Computed values

| compound | space group | theory | result | lab value |
|---|---|---|---|---|
| Mo2SSe3 | P-6m2 | r²SCAN+D3(BJ)-ATM | relative energy E_rel (reference: P3m1 ordering) 0.908 meV per atom | - |
| BaK2S2 | P-3m1 | PBEsol | cell parameter a 4.806 Å; c 7.919 Å; ρ_calc 2.932 g/cm³; mean nearest-neighbor separation 3.075 Å; shortest bond length from S to its first coordination sphere 3.031 Å; longest S bond length in the first coordination shell 3.313 Å | - |
| MgHg3Zn2O6 | P3m1 | rVV10 | ρ_calc 7.870 g/cm³; mean nearest-neighbor separation 2.062 Å; cell parameter a 3.402 Å; c 17.95 Å; average of the 3 shortest interatomic distances from the Hg site 2.276 Å | - |
| sodium arsenide | Fm-3m | PBEsol | V/N 22.3 Å^3/atom | Na3As (P63/mmc): volume 25.17 Å³/atom (diffraction) |